First-principles data

## Ba4PbSn5O15 (P4/mmm), +4.5% shear strain between [100] and [001]
GGA-PBE results
remark: doubtful
directionally averaged hole effective mass (harmonic mean): 1.088 m_e

## ilmenite-type LiO3Ta
SevenNet-l3i5 (machine-learned potential) results
cell volume per atom: 11.6 Å^3/atom
experiment: LiO3Ta (R3c): volume = 10.56 Å³/atom (diffraction)

## NiPdRu6Si4 (Pm)
PET-OMat-S (machine-learned potential) results
cell volume per atom: 13.1 Å^3/atom

## Al2GaInSe6, nanosheet
GGA-PBE results
remark: doubtful
electron affinity χ: 5.32 eV

## ClO4PSn2 (Ama2), under biaxial strain of +1.6% in the (001) plane
PET-OMAD-S (machine-learned potential) results
energy relative to the unstrained structure: 2.221 meV per atom
mean in-plane stress (negative in compression): 1.259 GPa

## Ga2Sb2Se3Te3 (C2/m)
LDA results
cell volume per atom: 26.7 Å^3/atom

## ordered GaSe0.5S0.5 (P63mc), under biaxial strain of -0.5% in the (0001) plane
BLYP+D3(BJ) results
cell volume per atom: 22.8 Å^3/atom

## ordered Ge0.3Si0.7 (R3m), at 1.5 GPa
Tersoff (force field) results
cell volume per atom: 20.4 Å^3/atom